DFT results

TbB3O6 (R3); GGA-PBE (remark: 4f levels left out); theoretical E_g: 5.14 eV
Ba2Co2O5 (Cc); r²SCAN+U; theoretical E_g: 2.02 eV
CdCr2Te4 (R-3m); r²SCAN+rVV10; theoretical E_g: 0.00 eV
Al3LiP4Zn (P-43m); r²SCANh; theoretical E_g: 2.30 eV
BaCINO (Pnma); r²SCAN; theoretical E_g: 5.09 eV
F6FeLi (R-3); PBE+U; theoretical E_g: 2.03 eV
elemental silicon (Si) (P42/ncm); LAK; theoretical E_g: 1.33 eV [expt.: Si (phase not stated): band gap 1.12 eV (298 K, indirect, bulk)]
CaCuO2Br (P2221); r²SCANh; theoretical E_g: 0.81 eV
AgKS3Th (Cmcm); HSE; theoretical E_g: 3.39 eV
niobium(IV) oxychloride (NbOCl2) (C2); r²SCAN+rVV10; theoretical E_g: 1.10 eV
CsLuO2 (P-3m1); HSE; theoretical E_g: 3.97 eV
Ba2VSi2O7Te (Pba2); r²SCAN+U; theoretical E_g: 0.55 eV
K3S4Ta (Pnma); DD-r²SCANH with spin-orbit coupling; theoretical E_g: 4.86 eV
Cu9O8 (Cmmm); r²SCAN; theoretical E_g: 0.05 eV
ordered Ta3Sn0.5Ge0.5 (Pm-3), NM calculation; r²SCAN; theoretical E_g: 0.00 eV
Cs2Pd3Te4 (Fmmm); HSE; theoretical E_g: 1.23 eV
barium bromide iodide (BaIBr) (Pnma); HSE; theoretical E_g: 4.50 eV [expt.: band gap 5.58 eV (measured exciton peak)]
palladium(II) selenate (PdSeO4) (C2/c); r²SCAN; theoretical E_g: 1.68 eV
Cl6Cs2InLu (Fm-3m); HSE; theoretical E_g: 4.23 eV
O7STi2 (Cccm); HSE; theoretical E_g: 5.12 eV
Mg2SiSe4 (Pnma); HSEsol; theoretical E_g: 3.01 eV
lutetium trihydroxide (Lu(OH)3) (P1); HSE; theoretical E_g: 6.37 eV
CrHO2Sr (Pmma); GGA-PBE; theoretical E_g: 0.51 eV
Er2O6S (I-42m); HSE (remark: 4f levels left out); theoretical E_g: 7.26 eV